Simulation summary

Compound; Space group; Case; Method; Remark; Result; measured
Al₂As₂GaSb; #119; under uniaxial strain of +0.75% in the [100] direction; r2SCAN meta-GGA; -; computed band gap 1.26 eV; -
AlCuOs; #129; -; optB88-vdW; -; DOS near E_F (about ±0.2 eV) 0.520 states/eV per atom; -
MnNi3; R-3m; -; HSE06 hybrid DFT; -; atomic volume 11.6 A^3/atom; MnNi3 (Pm-3m): volume = 11.60 Å³/atom (diffraction)
lead hafnium oxide (PbHfO₃); #160; -; r2SCAN meta-GGA; -; E_f -2.76 eV atom⁻¹; -
BaGaPd; #187; -; GGA-PBEsol; -; "elastic stiffness constant C13 36.33 GPa; elastic stiffness constant C33 52.89 GPa; elastic stiffness constant C44 10.97 GPa; directionally averaged bare plasma frequency 4.538 eV; ħω_p,ab 4.910 eV; c-axis Drude plasma frequency 3.683 eV"; -
NPdV₂; #160; -; r2SCAN meta-GGA; -; atomic volume 11.5 A^3/atom; -
Cd₂O₅Sc₂; #160; -; SCAN+rVV10; -; conduction-band effective mass 0.34 m0; -
Bi3InSe3Te3; R3m; -; HSE06+D3(BJ); -; computed band gap 0.86 eV; -
Mg₃RuSc₄; #123; -; SevenNet-0 (machine-learned potential); doubtful: it relaxed to a cell whose proportions differ from the given one's by over 8%; atomic volume 21.6 A^3/atom; -
In₅Sb₃SnTe; #1; -; GGA-PBEsol; without LO-TO splitting; highest Γ-point phonon frequency 186 cm-1; -
anti-rutile dititanium nitride; -; under biaxial strain of -3% in the (110) plane; r2SCAN meta-GGA; without LO-TO splitting; highest Γ-point phonon frequency 727 cm-1; -
Ti4Pt4In2BiSb; I-4; -; GGA-PBEsol; -; bulk modulus 142 GPa; -
AlCuIrPd; #216; -; GGA-PBEsol; -; E_f -0.49 eV atom⁻¹; -
BiMnRu₂; #225; -; WC; -; magnetization M 1.01 μB/atom; -
TiNbWAl9; Fmm2; -; rev-vdW-DF2; -; DOS near E_F (about ±0.4 eV) 0.236 states/eV per atom; -
ordered MgSe₀.₅Te₀.₅; #122; -; WC; -; computed min. direct gap 2.232 eV; -